With WC, we obtain for Ru5TaSi4 in P4/mmm a N(E) within ~0.2 eV of EF of 0.376 states/eV per atom.
With DFT-PBEsol, we obtain for MgPb3O4 in P-43m a calculated direct gap Eg,dir of 1.243 eV.
With GLLB-SC, we obtain for CdZn2BeS4 in P-42m an electron effective mass m* of 0.24 m_0.
With DFT-HSE06, we obtain for Ga2ZrLuLa in I-4m2 an elastic stiffness c33 of 140.7 GPa, an elastic stiffness c44 of 42.20 GPa, a Poisson's ratio (Hill) of 0.263, a polycrystalline longitudinal elastic wave velocity vl of 4.075 km s⁻¹, a shear sound speed (polycrystalline) of 2.311 km s⁻¹ and a Debye temperature (elastic) of 261.0 K.
With PET-OMat-S+D3(BJ) (machine-learned potential), we obtain for PtSeSO8 in Cm (-1.6% biaxial strain in the (010) plane) a V/N of 14 Å³/atom.
Calculations on dicobalt nitride (Co2N) in Pnnm ((001)-plane biaxial strain: +2.4%, cell clamped out of plane) with DFT-r2SCAN yield a N(E) within ~0.2 eV of EF of 0.839 states/eV per atom, an E_strain of 18.48 meV atom⁻¹ and a ⟨σ∥⟩ (tension positive) of 12.92 GPa.
Calculations on molybdenum monoarsenide (MoAs) in P-6m2 (-2% uniaxial strain parallel to [0001]) with PBEsol+DMFT yield a max. long-lived d moment (PM state) of 0.075 μB, a maximum instantaneous local moment of a d shell of 1.746 μB and a ratio of the quasiparticle effective mass to the band mass of 1.115.
With DFT-PBEsol, we obtain for HfScN2 in P4/mmm a calculated bandgap of 0.0 eV.
Calculations on CaSrGe2Se4 in P2/m (+2.4% equibiaxial strain in (001)) with DD-r2SCANH yield a calculated direct gap Eg,dir of 2.009 eV.
With DFT-PBEsol, we obtain for Pd2ZrMg in Fm-3m a N(E) within ~0.2 eV of EF of 0.648 states/eV per atom, an average Fermi velocity of 5.095 10⁵ m/s, a Drude ħω_p (rms average over x, y and z) of 5.398 eV and a direction-averaged ρλ of 9.384 10⁻¹⁶ Ω m².
Calculations on BaNa4As2 in R-3m with evGW@r2SCAN yield a calculated direct gap Eg,dir of 1.621 eV.
Calculations on CrHf2N3 in Immm (+1.5% equibiaxial strain in (001)) with DFT-HSE06 yield a N(E) within ~0.2 eV of EF of 0.177 states/eV per atom, a spin polarization around the Fermi energy of -11.69 %, a max. atomic spin moment ms of 2.988 μB, an E_strain of 8.180 meV atom⁻¹ and a ⟨σ∥⟩ (tension positive) of 7.195 GPa.
With DFT-r2SCAN, we obtain for VMoC in I-42d a N(E) within ~0.4 eV of EF of 0.694 states/eV per atom.
Calculations on Li2Na4PSb in Amm2 with DFT-r2SCAN yield a theoretical density of 2.242 g/cc, a mean NN distance of 2.725 Å, a cell parameter a of 5.484 Å, a b-axis length of 8.934 Å, a length of lattice vector c of 7.816 Å and a ⟨dNN⟩ (Li site, 4-fold coordination) of 2.619 Å.
With DFT-r2SCAN, we obtain for Pt3PdB2 in Pm a V/N of 13 Å³/atom.
Calculations on Al3Sc5N8 in R-3m with PET-MAD-S 1.6 (machine-learned potential) (remark: without LO-TO splitting) yield a highest Γ-point phonon frequency of 756 1/cm.
Calculations on CdZn3S3Te in P3m1 with DFT-HSE06 yield a cell parameter a of 4.044 Å, a length of lattice vector c of 13.28 Å, a theoretical density of 4.699 g/cc, a mean NN distance of 2.416 Å, a minimum distance from S to its nearest neighbors of 2.331 Å and a longest S–X distance (X = first-shell neighbor) of 2.547 Å.
Calculations on ZnCaK2F6 in Fm-3m with DFT-HSE06 yield a V/N of 15 Å³/atom.
Calculations on Ba2CuO4 in I4/mmm with DFT-r2SCAN yield a formation enthalpy of -1.9 eV atom⁻¹.
With GW (G₀W₀@HSE06), we obtain for InTlSeCl6 in I-4 (constrained to the TlInSeBr6 lattice) a calculated bandgap of 4.6 eV.
With DFT (LDA), we obtain for PbSn5Se6 in C2/m a V/N of 26 Å³/atom.
With OFR2, we obtain for PtCd in P4/mmm a calculated bandgap of 0.0 eV.
With DFT (LDA), we obtain for Ga2Au2Se3S in Pm a hole effective mass (harmonic mean over directions) of 0.534 m_0.
Calculations on TbSBr in P4/nmm with WC yield a max. atomic spin moment ms of 5.829 μB.
Calculations on CoCdS2 in P-4m2 with rVV10 (remark: not the ground state) yield a modulus of rigidity (Hill average) of 9.81 GPa, a Hill Young's modulus EH of 26.67 GPa, an elastic stiffness c11 of 61.52 GPa, an elastic stiffness c12 of 46.74 GPa, an elastic stiffness c13 of 24.23 GPa and an elastic stiffness c33 of 25.34 GPa.
Calculations on Sr2Mg2Ag4Al3In in Cm with DFT-r2SCAN yield an average distance between In and its 10 nearest neighbours of 3.103 Å and an average distance between Al and its 10 nearest neighbours of 3.029 Å.
With N12, we obtain for In3MgBa2 in Cm (at 2 gigapascals) a N(E) within ~0.2 eV of EF of 0.560 states/eV per atom.
With DFT-HSE06, we obtain for Ga2PtZr in Cmcm a N(E) within ~0.4 eV of EF of 0.320 states/eV per atom, a modulus of rigidity (Hill average) of 72.70 GPa, a Hill Young's modulus EH of 188.8 GPa, a Poisson's ratio (Hill) of 0.298, a polycrystalline longitudinal elastic wave velocity vl of 4.902 km s⁻¹ and a shear sound speed (polycrystalline) of 2.628 km s⁻¹.
With DFT-r2SCAN, we obtain for Cd2Si2P3As in C2 a mean high-frequency relative permittivity of 10.01 and a n_avg (long-wavelength limit, mean over directions) of 3.164.
Calculations on CdK4P2 in R-3m with WC yield a hole effective mass (harmonic mean over directions) of 2.086 m_0.
Calculations on TiTaC in R3m with SevenNet-l3i5 (machine-learned potential) yield a modulus of rigidity (Hill average) of 59.81 GPa, a Hill Young's modulus EH of 159.2 GPa, an elastic stiffness c11 of 287.9 GPa, an elastic stiffness c12 of 125.3 GPa, an elastic stiffness c13 of 97.20 GPa and an elastic stiffness c33 of 220.4 GPa.
With DFT-PBEsol, we obtain for alpha-caesium antimony chloride in P-3m1 (remark: without LO-TO splitting) a highest Γ-point phonon frequency of 296 1/cm. In experiments on Cs3Sb2Cl9 (orthorhombic beta phase, Pnma), the highest zone-centre phonon is 315 cm⁻¹ (single crystal, 300 K, Raman spectroscopy).